Calculated properties

In experiments on BaFe2As2 (I4/mmm), the Néel temperature is 140 K (spin-density-wave anomaly). With r2SCAN linear response, Monte Carlo, we obtain for BaFe2As2 in I4/mmm an antiferromagnetic ordering temperature T_N from linear-response exchange parameters of 247 K.
With r2SCAN meta-GGA, we obtain for LaCoPtAl5 in Imm2, No. 44 an atomic volume of 17.9 Å^3/atom.
Calculations on Ba3Zn2S5 in P21/m, No. 11 with r2SCAN meta-GGA yield a magnetization M of 0.00 μB per atom.
Calculations on lithium strontium orthosilicate in P3121, No. 152 with r2SCAN meta-GGA yield an atomic volume of 11.3 Å^3/atom.
With r2SCAN meta-GGA, we obtain for CrIrO4 in Pmmm, No. 47 a magnetization M of 0.27 μB per atom.
Calculations on ErZnF5 in Immm with DFT (PBEsol) yield a formation energy of -3.35 eV/atom.
Calculations on Zr5Sn2Si in I4/mcm, No. 140 with r2SCAN meta-GGA yield a theoretical band gap of 0.00 eV.
With r2SCAN+D4, we obtain for (C3H7N)(C2N2S4) in P1, No. 1 a magnetization M of 0.00 μB per atom.
In experiments on Sb2Te3 (R-3m), the volume is 31.24 Å³/atom (diffraction). With r2SCAN+D4, we obtain for diantimony tritelluride in C2/m, No. 12 an atomic volume of 33.8 Å^3/atom.
With HSE06 hybrid DFT, we obtain for UNbO4(OH)2 in Cm, No. 8 a theoretical band gap of 3.51 eV.
With r2SCAN meta-GGA, we obtain for kesterite-type Cu2ZnGeTe4 (temperature: 300, doping: 20) an n-type Nv*K* at 300 K and a carrier density of 10²⁰ cm⁻³ of 1.7, an n-type power factor anisotropy at 300 K (best-axis peak over worst-axis value at the same doping) of 1.3, a complexity factor Nv*K* at a hole doping level of 10²⁰ cm⁻³ and T = 300 K of 1.7, a p-type power factor anisotropy at 300 K (best-axis peak over worst-axis value at the same doping) of 1.1 and a two-signed Seebeck coefficient at 300 K of -23 μV K⁻¹.
With HSE06 hybrid DFT, we obtain for Mo3Se2I2 in R3, No. 146 a theoretical minimum direct band gap of 2.06 eV.
With HSE06 hybrid DFT, we obtain for PbMg(TeO3)2 in P3m1, No. 156 a theoretical band gap of 4.17 eV.
Calculations on RbCdAs in P4/nmm with DFT (PBE) yield a formation energy of -0.41 eV/atom.
With r2SCAN+rVV10, we obtain for RaThBr6 in Cmme, No. 67 a mass density of 5.75 g/cc, an energy above the lowest-energy combination of other phases of 56 meV atom⁻¹ and an E_coh of 4.24 eV/atom.
With r2SCAN meta-GGA, we obtain for Ca2MnSbO6 in P21/c, No. 14 a max. AM spin splitting of 0.04 eV, a mean altermagnetic spin-splitting energy ⟨ΔE⟩ of 0.009 eV and an E(lowest non-altermagnetic order) − E(lowest altermagnetic order) of 0.0 meV per magnetic atom.